Calculated properties

CoIrFe4Si2 (space group P-4m2, tetragonal) | SevenNet-l3i5 (machine-learned potential) | volume: 11.5 Å³/atom
K3SbO4 (space group P-43n, cubic), -3% biaxial strain in the (001) plane | r2SCAN | volume: 19.7 Å³/atom
CrTa8 (space group I4/mmm, tetragonal) | PET-OMat-S (machine-learned potential) | volume: 17.6 Å³/atom
CaMgC2N4 (space group R-3m) | WC | volume: 12.7 Å³/atom
Ni3S2 (space group Cmcm, orthorhombic) | r2SCAN | volume: 12.0 Å³/atom [measured: Ni3S2 (R32): volume 13.50 Å³/atom (diffraction)]
RuKO3 (space group P2_1/c, monoclinic), +0.5% biaxial strain in the (001) plane | PBEsol (remark: doubtful: the cell isn't fully relaxed) | volume: 19.8 Å³/atom
Sn2NbTe6 (space group C2/m, monoclinic) | rev-vdW-DF2 | volume: 30.3 Å³/atom
TlLi2ICl2 (space group I-42m, tetragonal) | r2SCAN | volume: 27.0 Å³/atom